Computed values

CaBe2P2 in P-3m1 | r2SCAN+rVV10 | formation energy -0.87 eV/atom
Si, doped with 10^20.04 cm⁻³ B, grown at 700 °C | Our DFT code (r2SCAN) | log10 of the holes per cm³ 20.04 | supersaturation 0.353 eV
160 nm grain size Cu–0.15% Zr with Σ5(310) CSL boundaries | DFT (PBE) | segregation energy -1.80 eV
La3Ge in Pm-3m | DFT (PBE) | density 6.91 g/cm³ | energy above competing phases 97 meV/atom | cohesive energy 4.49 eV/atom | states at Fermi level 1.37 per eV per atom
GeF2 in P2_12_12_1 | HSE06 hybrid DFT | calculated band gap 5.19 eV
KPd2AlBi (001) surface in I4/mmm | r2SCAN+rVV10 | surface energy 0.19 J/m2
GeO2 doped to 10^18 cm⁻³ with gallium and grown at 1300 °C in 10^0 bar of hydrogen with the anion chemical potential a fraction 0.9 of the way from the anion-poor to the anion-rich limit | VASP (PBEsol with hybrid band edges) (remark: hydrogen from H2 or its compound with the anion, whichever gives it the lower chemical potential) | acceptor level 0.178 eV
Na3Al3(PO4)4 in P2_1/c | r2SCAN meta-GGA | formation energy -2.73 eV/atom
ThPb (100) surface in Fm-3m | r2SCAN meta-GGA | adsorption energy of whole H2 in r2SCAN -0.17 eV
Ca3NF3 in Pm-3m | evGW0 from r2SCAN | least direct gap by evGW0 4.60 eV
Ba2Rh (110) surface in Fm-3m | r2SCAN+rVV10 | work function 2.42 eV
Ge(111) terminated with 2/3 ML CF3 and 1/3 ML CH3 under +1% strain | DFT (PBEsol) | grafting energy 0.693 eV per site
Au3Pd/Pd/Re(0001), 150 °C | RPBE | lowest exchange energy with the second layer 0.54 eV | CO adsorption energy -0.596 eV
Li2CuSn in F-43m | r2SCAN meta-GGA | density 5.32 g/cm³ | energy above competing phases -11 meV/atom | cohesive energy 2.91 eV/atom | states at Fermi level 0.25 per eV per atom
Na3B7O12 in I-43d | r2SCAN meta-GGA | formation energy -2.54 eV/atom
NaLuSe2 in R-3m | HSE06 hybrid DFT | calculated band gap 2.71 eV
BaOsO5 in Cm | r2SCAN+rVV10 | volume 15.6 Å³/atom
RbNbB2O6 in Pmn2_1 | HSE06 hybrid DFT | calculated band gap 4.83 eV
half-Heusler LiMgBi | r2SCAN+rVV10 | density 5.21 g/cm³ | energy above competing phases 179 meV/atom | cohesive energy 2.34 eV/atom
PdPtCu (0001) surface in P-3m1 | RPBE (remark: on the Pt side of (0001), nearest to Pt) | barrier to splitting gaseous O2 in RPBE 0.61 eV | transition-state energy for splitting O2 in RPBE 0.61 eV | energy of O2's fragments side by side in RPBE -0.21 eV
ScMg2 in P4/nmm | r2SCAN meta-GGA | density 2.22 g/cm³ | energy above competing phases 7 meV/atom | cohesive energy 2.51 eV/atom | states at Fermi level 0.53 per eV per atom
beta-PbO in Pbcm | optB86b-vdW | magnetic moment 0.00 μB/atom
MgSb2As2 in P41212 | r2SCAN meta-GGA | density 5.09 g/cm³ | energy above competing phases 35 meV/atom | cohesive energy 2.75 eV/atom
WSe2–WS2 alloy (30% WS2) doped with Ta to 10^20.62 cm⁻³, grown at 1100 °C, anion share 0.7 and a hydrogen partial pressure of 10^−4 bar, with a post-growth anneal at 550 °C | VASP (PBEsol with hybrid band edges) (remark: hydrogen from H2 or its compound with the anion, whichever gives it the lower chemical potential) | log10 of the holes per cm³ 20.62 | log10 of the solubility per cm³ 20.75 | supersaturation -0.0845 eV
NbIr2 in Immm | r2SCAN meta-GGA | volume 15.3 Å³/atom
TlCdF3 fluoroperovskite in Pm-3m | r2SCAN meta-GGA | density 7.24 g/cm³ | energy above competing phases 8 meV/atom | cohesive energy 3.41 eV/atom [observed: density 7.309 g/cm³ (perovskite (cubic), 298 K, X-ray)]
ThRh in Pm-3m | r2SCAN+rVV10 | formation energy -0.70 eV/atom [observed: ThRh (orthorhombic, Cmcm): formation enthalpy -232.6 kJ/mol, or -1.205 eV/atom (298 K)]
rock salt MnO in Fm-3m | r2SCAN+U | largest atomic moment 4.25 μB | magnetisation 0.00 T | lead of parallel spins over the best other order -71 meV per magnetic atom [observed: ordered moment 5 μB (for Mn, neutron diffraction)]
RhSn in Pm-3m | r2SCAN+rVV10 | volume 16.8 Å³/atom [observed: RhSn (P213): volume 16.92 Å³/atom (diffraction)]
Y2Al5C5 in R3m, He_i | r2SCAN meta-GGA | binding energy of one added He atom -1.85 eV | volume that one added He atom takes up 4.1 Å³ | change of the cell's net moment with one He atom added 0.00 μB
RbInO2 in R-3m | HSE06 hybrid DFT | calculated least direct gap 3.80 eV
ε-FeSi in P2_13 | r2SCAN meta-GGA | density 6.41 g/cm³ | energy above competing phases -17 meV/atom | cohesive energy 4.94 eV/atom | states at Fermi level 0.57 per eV per atom [observed: density 6.17 g/cm³]